When unstrained CoPtO2 (delafossite, R-3m) is measured, the resistivity is 2.1 μΩ cm (single crystal, in the basal plane, 295 K, four-probe a.c. transport). Within PBEsol, CoPtO2 (space group R-3m, #166) (biaxially strained by +4.5% in the (0001) plane, cell otherwise fixed) (remark: doubtful) is found to have a ρ(300 K) of 5.8 μΩ-cm. Within PBEsol, C15 V2Ta (space group Fd-3m, #227) (at 6 GPa) is found to have a ρ(300 K) of 76.5 μΩ-cm. Within PBEsol, rocksalt LuS (+0.75% (001) biaxial strain) is found to have a ρ(300 K) of 21.9 μΩ-cm. When Ba (Im-3m) is measured, the resistivity is 34 μΩ cm (298 K). Within PBEsol, Ba (space group Fm-3m) is found to have a ρ(300 K) of 49.0 μΩ-cm. When unstrained Al (fcc, Fm-3m) is measured, the resistivity is 2.66 μΩ cm (300 K, eddy current conductivity). Within PBEsol, face-centered cubic Al (-0.75% (001) biaxial strain) (remark: doubtful: the k-mesh, or the interpolation on it, may be too coarse) is found to have a ρ(300 K) of 2.3 μΩ-cm. In experiments on unstrained NbB2 (P6/mmm), the resistivity is 12 μΩ cm (298 K, probably sintered sample). AlB2-type NbB2 (space group P6/mmm, #191) (+2% strain applied along the [11-20] axis) was studied in PBEsol, where its ρ(300 K) equals 8.6 μΩ-cm. Within PBEsol, Au2K (space group P6/mmm, #191) is found to have a ρ(300 K) of 12.2 μΩ-cm. TiHfCN (space group P4/mmm, #123) (fixed HfZrCN cell) was studied in PBEsol, where its ρ(300 K) equals 29.7 μΩ-cm. In experiments on unstrained HfN (Fm-3m), the resistivity is 33 μΩ cm (295 K, handbook value). rocksalt HfN (-0.8% strain applied along the [110] axis) was studied in PBEsol, where its ρ(300 K) equals 11.0 μΩ-cm. Experiment gives Al3Ta (I4/mmm) a resistivity of 141.9 μΩ cm. Within PBEsol, D022 Al3Ta (remark: doubtful) is found to have a ρ(300 K) of 23.7 μΩ-cm. SnTiY (space group P4/nmm, #129) was studied in PBEsol, where its ρ(300 K) equals 61.1 μΩ-cm. When unstrained ZnY (β' (ordered beta-brass type), Pm-3m) is measured, the resistivity is 30 μΩ cm (single crystal, 298 K, approximate value). Within PBEsol, B2 ZnY (space group Pm-3m, #221) (+1.5% strain applied along the [001] axis) is found to have a ρ(300 K) of 65.0 μΩ-cm. As measured, AlRu (Pm-3m) has a resistivity of 14.3 μΩ cm (polycrystal, 300 K, van der Pauw). B2 AlRu (space group Pm-3m, #221) was studied in r2SCAN, where its ρ(300 K) equals 6.9 μΩ-cm. cubic Laves phase SrPd2 (space group Fd-3m) was studied in PBEsol, where its ρ(300 K) equals 23.9 μΩ-cm. Al3Nb (space group I4/mmm, #139) (fixed CuAl3 cell) was studied in PBEsol (remark: doubtful), where its ρ(300 K) equals 24.8 μΩ-cm. Within PBEsol, B2 RuTi (at 1.5 GPa) is found to have a ρ(300 K) of 5.0 μΩ-cm. Within PBEsol, breithauptite (NiSb) (space group P63/mmc, #194) is found to have a ρ(300 K) of 8.9 μΩ-cm. Within PBEsol, NbTaN (space group P4/nmm, #129) is found to have a ρ(300 K) of 25.9 μΩ-cm. In experiments on Ga (Cmce), the resistivity is 13.6 μΩ cm (polycrystal, 273 K, handbook value). Within PBEsol, α-Ga is found to have a ρ(300 K) of 12.7 μΩ-cm. In the lab, HfC (Fm-3m) at ambient pressure shows a resistivity of 40 μΩ cm (ceramic). Within r2SCAN, rocksalt HfC (at 16 GPa) is found to have a ρ(300 K) of 10.6 μΩ-cm. Experimentally, unstrained LaS (NaCl type, Fm-3m) has a resistivity of 30 μΩ cm. Within r2SCAN, rocksalt LaS (space group Fm-3m, #225) (biaxially strained by +2% in the (001) plane, cell otherwise fixed) is found to have a ρ(300 K) of 22.2 μΩ-cm. When Na (bcc, Im-3m) is measured, the resistivity is 4.27 μΩ cm (273 K). Na (space group P63/mmc, #194) was studied in r2SCAN, where its ρ(300 K) equals 2.9 μΩ-cm. Within PBEsol, HfWN (space group P3m1) (on the lattice of HfWC) is found to have a ρ(300 K) of 25.0 μΩ-cm. In the lab, unstrained NbC (Fm-3m) shows a resistivity of 19 μΩ cm. NbC (space group P63/mmc, #194) (fixed NbN cell) was studied in r2SCAN, where its ρ(300 K) equals 45.4 μΩ-cm.